Task: estimate the DFT (r2SCAN) result for orthorhombic LuYSc₂O₆ (space group Pmn2₁) (temperature: 300).
Answer: lattice thermal conductivity in its best direction at 300 K by the Boltzmann equation in r2SCAN 2.61 W/(m K), lattice thermal conductivity in its worst direction at 300 K by the Boltzmann equation in r2SCAN 2.41 W/(m K), ratio of the best direction's lattice thermal conductivity to the worst's at 300 K by the Boltzmann equation in r2SCAN 1.08, mean lattice thermal conductivity with one isotope of each element at 300 K by the Boltzmann equation in r2SCAN 2.49 W/(m K), mean width of the phonons, as a share of their frequency, in r2SCAN at 300 K 4.3 % and share of the lattice thermal conductivity that is tunnelling between modes at 300 K by the Boltzmann equation in r2SCAN 24 %

Q: What does r2SCAN+U give for CoSnF6 (space group R-3)?
A: The density is 4.52 g/cm³ and the energy above competing phases is -73 meV/atom.

Q: What does Boltzmann equation in r2SCAN give for LiBeAs (space group P4/nmm) (temperature: 300, grain: 50)?
A: The mean lattice thermal conductivity at 300 K by the Boltzmann equation in r2SCAN is 8.63 W/(m K), the lattice thermal conductivity in its worst direction at 300 K by the Boltzmann equation in r2SCAN is 4.81 W/(m K), the ratio of the best direction's lattice thermal conductivity to the worst's at 300 K by the Boltzmann equation in r2SCAN is 2.19, the mean width of the phonons, as a share of their frequency, at 300 K by the Boltzmann equation in r2SCAN is 2.9 %, the share of the lattice thermal conductivity that is tunnelling between modes at 300 K by the Boltzmann equation in r2SCAN is 2 % and the lattice thermal conductivity in r2SCAN at 300 K in grains of 50 nm is 5.1 W/(m K).

Task: estimate the a learned potential, quasi-harmonic to first order, on a structure that the potential relaxed and DFT didn't result for tetragonal Tb₃Rh₄In (space group P4/mmm).
Answer: mean linear thermal expansion at 300 K by a learned potential 10.6 10⁻⁶/K, mean linear thermal expansion from 300 to 1000 K by a learned potential 10.9 10⁻⁶/K, mean Grüneisen parameter at 300 K by a learned potential 1.85, thermal pressure coefficient at 300 K by a learned potential 3.98 MPa/K, thermal expansion along a at 300 K by a learned potential 11.8 10⁻⁶/K and thermal expansion along b at 300 K by a learned potential 11.8 10⁻⁶/K

Task: estimate the r2SCAN+rVV10 result for tetragonal Pd₃Se (space group I-42m).
Answer: spin polarisation of the current, negative for the minority spin 0.0 %, root-mean-square Fermi velocity 2.74 10⁵ m/s, lowest plasma frequency of any direction 1.66 eV, resistivity times mean free path 35.8 10⁻¹⁶ Ω m², resistivity times mean free path, along the best axis 21.9 10⁻¹⁶ Ω m² and resistivity times mean free path, along the worst axis 52.5 10⁻¹⁶ Ω m²

Task: estimate the DFT (LDA) result for tetragonal LiAlCl₄ (space group I-4).
Answer: reflectance at 58.4 nm by TDDFT 5.6 %, reflectance at 30.4 nm by TDDFT 0.20 %, depth of absorption at 58.4 nm by TDDFT 14.6 nm, depth of absorption at 30.4 nm by TDDFT 497.6 nm and depth of absorption at 30.4 nm over that at 58.4 nm 34.1

Task: estimate the r2SCAN+rVV10 result for wolframite-type MgWO₄ (space group P2/c).
Answer: net moment 0.00 μB per atom

Task: estimate the r2SCAN with spin-orbit coupling result for In2TeSe2 (space group I41md).
Answer: spin splitting at the valence edge in r2SCAN 0.000 meV, Rashba coefficient of the valence edge in r2SCAN 0.04 eV Å, spin splitting at the conduction edge in r2SCAN 5 meV, Rashba coefficient of the conduction edge in r2SCAN 0.32 eV Å and share of the conduction edge's spins on one axis in r2SCAN 50 %

Q: What does r2SCAN, of the electrons alone, at long wavelengths give for NaAu2P (space group I41/amd)?
A: The birefringence is 0.096 and the refractive index is 3.124.

Task: estimate the DFT (r2SCAN) result for tetragonal Li₂BaGeO₄ (space group I-42m).
Answer: energy of formation -2.37 eV per atom

Task: estimate the HSE06+D3 result for elpasolite Cs₂AgBiCl₆.
Answer: volume 30.7 Å³ per atom
In experiments on it, the volume is 31.43 Å³/atom (293 K, diffraction).

Q: What does DFT (r2SCAN) give for rhombohedral NaTlO₂ (space group R-3m)?
A: The net moment is 0.00 μB per atom.

Task: estimate the r2SCAN, from the optical spectrum result for orthorhombic Li₂ZnGe₃ (space group Pmn2₁).
Answer: plasma energy of the free electrons 1.65 eV

Task: estimate the DFT (r2SCAN) result for orthorhombic Ga₃BO₆ (space group Pnma).
Answer: calculated least direct gap 3.81 eV

Q: What does r2SCAN with spin-orbit coupling give for rhombohedral AgBiHgI₆ (space group R3)?
A: The band gap with spin-orbit coupling in r2SCAN is 1.27 eV.

Task: estimate the DFT-PBEsol result for monoclinic Y₆Ir₂Br₇ (space group C2/m).
Answer: density 5.96 g/cm³ and states at Fermi level 0.43 per eV per atom

Task: estimate the GW (G0W0 from r2SCAN) result for orthorhombic Pb₂GaNbO₆ (space group Amm2) (start: r²SCAN).
Answer: calculated band gap 3.70 eV

Task: estimate the DFT (r2SCAN) result for spinel CuHf₂S₄.
Answer: volume 19.6 Å³ per atom

Task: estimate the DFT (r2SCAN) result for monoclinic RbBi₂F₇ (space group C2/m).
Answer: density 5.67 g/cm³ and cohesive energy 3.83 eV/atom

Q: What does DFT (r2SCAN) give for m-Ag₂Mo₂O₇?
A: The calculated Kane energy of the transition across the least direct gap is 0.11 eV.

Task: estimate the DFT (r2SCAN) result for orthorhombic ScNiSi (space group Pnma).
Answer: density 4.95 g/cm³, energy above competing phases -45 meV/atom, cohesive energy 5.36 eV/atom and states at Fermi level 0.43 per eV per atom

Q: What does DFT (r2SCAN) give for orthorhombic ordered K₂Mg₀.₅Zn₀.₅O₂ (space group Pbam)?
A: The volume is 16.7 Å³ per atom.

Q: What does DFT (r2SCAN) give for Nb₂CAs MAX phase (space group P6₃/mmc)?
A: The root-mean-square Fermi velocity is 6.71 10⁵ m/s.

Q: What does DFT (r2SCAN) give for cubic CdZn₂ (space group Fd-3m)?
A: The energy of formation is 0.04 eV per atom.